Simulation summary

FeNi4Zn3 in P4/mmm, +2% biaxial strain in the (001) plane | BEEF-vdW | magnetic moment per atom 0.45 μB/atom
C8H10N2O6 in P1, at 3 GPa | rVV10 | average volume per atom 7.9 A^3/atom; vs experimental value: C8H10N2O6 (P1) at ambient pressure: volume 9.63 Å³/atom (293 K, diffraction)
InAl2N2P in P3m1 | AM05 (remark: doubtful: it includes the strain energy of another functional's geometry) | enthalpy of formation -0.45 eV/atom
Pd4NiCuSn2 in Pmmm | r²SCAN | lowest ω_opt(Γ) (< 0 if imaginary) 83.85 cm⁻¹
cubic TiS2 in Fd-3m | SG4 | calculated band gap 0.00 eV; vs experimental value: TiS2 (1T, P-3m1): band gap 0.17 eV
HfPoSe4 in P2/m | RS-DDH | calculated band gap 1.59 eV
thoreaulite (Ta2SnO6), +2% uniaxial strain along [010] | GGA-PBEsol | E(ε) − E(0) 2.266 meV atom⁻¹ | applied uniaxial stress (σ > 0 for tension) 2.872 GPa
CrCo3S4 in P-43m, -1% biaxial strain in the (001) plane | optB88-vdW (remark: doubtful: the average over energy may be far from the value at the Fermi level itself, and can even change the other way) | near-Fermi-level density of states (DOS, window half-width ≈ 0.2 eV) 0.938 states/eV per atom
KNaThCl6 in Cm, on the lattice of KNaPuCl6 | GGA-PBEsol | calculated min. direct gap 4.958 eV
TaCu in P21/m | AM05 | calculated band gap 0.00 eV
TiRe2S4Se2 in P3m1, at 1 GPa | r²SCAN+D3(BJ) | near-Fermi-level density of states (DOS, window half-width ≈ 0.2 eV) 0.554 states/eV per atom
Cu5Sn in R32 | AM05 | enthalpy of formation 0.03 eV/atom
Ac2HfN2S2 in I4/mmm, +3% uniaxial strain along [001] | HSE | average volume per atom 20.4 A^3/atom
Fe11Si in Cmmm, spins ferromagnetic | AM05 | near-Fermi-level density of states (DOS, window half-width ≈ 0.4 eV) 0.906 states/eV per atom | electron spin polarization in an energy window around EF 20.49 % | largest local spin magnetic moment μ_spin 2.318 μB
Li6PO5Cl in F-43m | GGA-PBEsol | threshold energy for strong absorption (10 per micrometer) 6.521 eV | power reflection coefficient at 589 nm 7.171 % | optical constant n at 589 nm 1.731 | extinction coefficient k at 589 nm 0.000 | optical constant n at 193 nm 2.173 | extinction coefficient k at 193 nm 0.135
BaLi2Pd in Cmcm | GGA-PBEsol | enthalpy of formation -0.27 eV/atom